At the HSE06 level, Be1 Mg2 P2 (I4̄2d) shows a formation energy from the elements of -0.62 eV atom⁻¹.
According to GGA-PBE, Ba3 Cl1 S4 Sc1 (I4/mcm) has a formation energy from the elements of -2.14 eV atom⁻¹.
According to r²SCAN, Al1 Mn1 Os1 (P3m1) has a formation energy from the elements of -0.37 eV atom⁻¹.
According to r2SCAN+rVV10, CsK4CuSb2 (R-3m) has a formation energy from the elements of -0.50 eV atom⁻¹.
At the r²SCAN level, Au1 Cd4 Pd3 (P4/mmm) shows a formation energy from the elements of -0.40 eV atom⁻¹.
According to r²SCAN, Na1 O3 Ta1 (R3c) has a formation energy from the elements of -2.90 eV atom⁻¹. In the lab, Na1 O3 Ta1 (orthorhombic perovskite, Pnma) shows a formation enthalpy of -1378 kJ/mol, or -2.856 eV/atom (powder, 298 K, oxide melt solution calorimetry with thermochemical cycle).
At the r²SCAN level, O4 Rh1 V1 (Cmcm) shows a formation energy from the elements of -1.86 eV atom⁻¹.
According to r²SCAN, Cs1 Li1 Np1 S1 Se2 (Cmcm) has a formation energy from the elements of -1.71 eV atom⁻¹.
According to r²SCAN, Al1 Fe1 Lu2 O6 (P2₁/c) has a formation energy from the elements of -3.17 eV atom⁻¹.
At the r²SCAN level, Bi1 Ir1 Mg1 Na1 O6 (R3) shows a formation energy from the elements of -1.52 eV atom⁻¹.
At the r2SCAN+rVV10 level, Mg2 N5 S2 Sm3 (P4mm) shows a formation energy from the elements of -1.45 eV atom⁻¹.
At the r²SCAN level, LiSc2Mo2N5 (P63/mmc) (no spin) shows a formation energy from the elements of -1.27 eV atom⁻¹.
At the GGA-PBE level, HfWO5 (C2/c) shows a formation energy from the elements of -2.65 eV atom⁻¹.
At the r²SCAN level, Ga1 Ni1 Np1 (P6̄2m) shows a formation energy from the elements of -0.49 eV atom⁻¹.
At the r²SCAN level, Fe2 Y1 (P6₃/mmc) shows a formation energy from the elements of 0.05 eV atom⁻¹.
At the r²SCAN level, In1 K1 Sn2 (P2₁2₁2₁) shows a formation energy from the elements of -0.28 eV atom⁻¹.